Calculated properties

According to MACE-MPA-0 (machine-learned potential), tetragonal VTaO4 (I-4m2) has a volume of 12.9 Å³/atom.

According to PBE+D3(BJ), trigonal WMoS3Se (P3m1) (-4.5% strain applied along the [0001] axis) has an energy relative to the unstrained cell of 10.32 meV/atom and a uniaxial stress, positive in tension of -4.429 GPa.

According to r2SCAN, rhombohedral ordered Cd0.6Zn0.4Se (R3m) ((11-20) plane strained biaxially by +1.5%, remaining dimensions unchanged) has an electron effective mass of 0.10 m_e.

According to PET-OMat-S (machine-learned potential), A15 Nb3Pt (Pm-3n) (pressure: 2 GPa) has a volume of 17.4 Å³/atom. When Nb3Pt (Pm-3n) at ambient pressure is measured, the volume is 16.96 Å³/atom (diffraction).

At the LDA level, Li4TiO4 (Cmcm) (-1% uniaxial strain along [001]) (remark: doubtful: the k-points may have missed a band edge, or a crossing of bands) shows an electron effective mass of 4.73 m_e.

At the PBE level, tetragonal Ni3Au5 (P4mm) shows a calculated band gap of 0.00 eV.

According to MACE-MPA-0 (machine-learned potential), rhombohedral MgNiO2 (R-3m) (ε_biax = -2.4% in the (0001) plane) has an energy relative to the unstrained cell of 13.33 meV/atom and a mean in-plane stress, positive in tension of -9.368 GPa.

According to PBE, rhombohedral LiSbF6 (lithium hexafluoroantimonate) (R-3) has a lowest optical phonon at the zone centre (negative if imaginary) of 14.75 cm⁻¹.